| Crystal | Space group | Theory | Band gap by QSGW with the vertex [eV] | Least direct gap by QSGW with the vertex [eV] | observed |
|---|---|---|---|---|---|
| HgVO3 | P-1 | QSGW with the vertex | 3.23 | 3.54 | - |
| MgHgPO4 | P-1 | QSGW with the vertex | 5.46 | 5.55 | - |
| ZnGaON | P3m1 | QSGW with the vertex | 3.63 | 3.63 | - |
| CaSnN2 | R-3m | QSGW with the vertex | 3.07 | 3.12 | band gap 2.3 eV (UV-vis diffuse reflectance) |
| LiLaS2 | R-3m | QSGW with the vertex | 3.49 | 4.21 | - |
| NaNbN2 | R-3m | QSGW with the vertex | 2.04 | 2.33 | - |
| LiBeP | P4/nmm | QSGW with the vertex | 2.19 | 2.62 | - |